PBEsol predicts that MnZnO3 (space group Cmcm) has a largest single-site spin moment (m_max) of 2.503 μ_B.
PBEsol predicts that Ti4IrCo (space group P4/mmm) (+3.6% shear strain between [100] and [001]) (remark: doubtful) has a largest single-site spin moment (m_max) of 0.289 μ_B.
r2SCAN+rVV10 predicts that Ti3VS4Te4 (space group P3m1) (on the lattice of VSn3S4Te4) has a largest single-site spin moment (m_max) of 1.638 μ_B.
LDA predicts that MnLaGe (space group Pmmn) (spins up-down-up-down) has a largest single-site spin moment (m_max) of 2.652 μ_B. Measurements on MnLaGe (P4/nmm) find an ordered moment of 3.58 μB (for Mn, 2 K, neutron powder diffraction).
Hartree-Fock predicts that C10H12Br2CuN4O2 (space group P-1) (at 2 GPa) has a largest single-site spin moment (m_max) of 0.891 μ_B.
HSE06 predicts that Al3CrZn2O8 (space group R-3m) has a largest single-site spin moment (m_max) of 2.887 μ_B.
HSE06 predicts that Ni5Ba6O15 (space group R32) has a largest single-site spin moment (m_max) of 1.700 μ_B.
HISS predicts that PtV2SnS8 (space group P2/m) has a largest single-site spin moment (m_max) of 1.790 μ_B.
r2SCAN+rVV10 gives C4H16Cl4FeN2 (space group P2_1/c) (at 1 GPa) a largest single-site spin moment (m_max) of 3.471 μ_B.
WC predicts that MnPb4Se2Te3 (space group I4mm) (-2.4% biaxial strain in the (001) plane) (remark: not the ground state) has a largest single-site spin moment (m_max) of 4.567 μ_B.
PBEsol gives MoCdF6 (space group R-3) a largest single-site spin moment (m_max) of 1.645 μ_B.
PBEsol gives Mn3Fe3Co2Pt2 (space group P4mm) (remark: doubtful) a largest single-site spin moment (m_max) of 3.224 μ_B.
optPBE-vdW gives IrY6O12 (space group R-3) (+4.5% uniaxial strain along [0001]) a largest single-site spin moment (m_max) of 1.571 μ_B.
HSE06 predicts that OsLiCl6 (space group R-3) (remark: doubtful: two programs disagree under PBEsol) has a largest single-site spin moment (m_max) of 2.149 μ_B.
r2SCANh gives Fe3Sr3Si2SbO14 (space group P321) (spins parallel) a largest single-site spin moment (m_max) of 3.819 μ_B. In the lab, Fe3Sr3Si2SbO14 (P321) shows an ordered moment of 4.31 μB (for Fe, 1.8 K, neutron powder diffraction).
r2SCAN predicts that C6H6Cl6FeO9Ru2 (space group P-1) (at 0.5 GPa) has a largest single-site spin moment (m_max) of 3.499 μ_B.
optB88-vdW predicts that SrVF6 (space group R-3m) (spins alternating (10-10) planes) has a largest single-site spin moment (m_max) of 0.901 μ_B.
PBEsol predicts that SnVO4 (space group I4_1md) (spins up-down-up-down) has a largest single-site spin moment (m_max) of 0.828 μ_B and an E − E(FM start) of 64.62 meV per V atom.
BLYP predicts that CoFeLa2O6 (space group R-3) (-0.75% uniaxial strain along [0001]) has a largest single-site spin moment (m_max) of 3.543 μ_B.
SCAN+rVV10 gives BaSr2FeO5 (space group Immm) (spins ferromagnetic) (remark: doubtful: the k-mesh, or the interpolation on it, may be too coarse) a largest single-site spin moment (m_max) of 2.454 μ_B.
r2SCAN-L gives Cu3BaO4 (space group Cmmm) (+1.5% uniaxial strain along [001]) (remark: doubtful) a largest single-site spin moment (m_max) of 0.475 μ_B.
PBEsol+SOC gives FeRuSrO6 (space group P-31c) (-3% biaxial strain in the (0001) plane) (remark: doubtful: the cells may be in different spin or electronic states, so their differences needn't come from the stated change) a largest single-site spin moment (m_max) of 1.831 μ_B and a largest absolute orbital contribution to an atom's magnetic moment of 0.075 μ_B.
HISS gives VZrS3Se (space group Pm) (remark: doubtful: the run may have ended in a false, metastable or unconverged electronic or spin state) a largest single-site spin moment (m_max) of 1.715 μ_B.
HSE12s predicts that NiAlO3 (space group R3c) (on the lattice of TiNiO3) has a largest single-site spin moment (m_max) of 1.526 μ_B.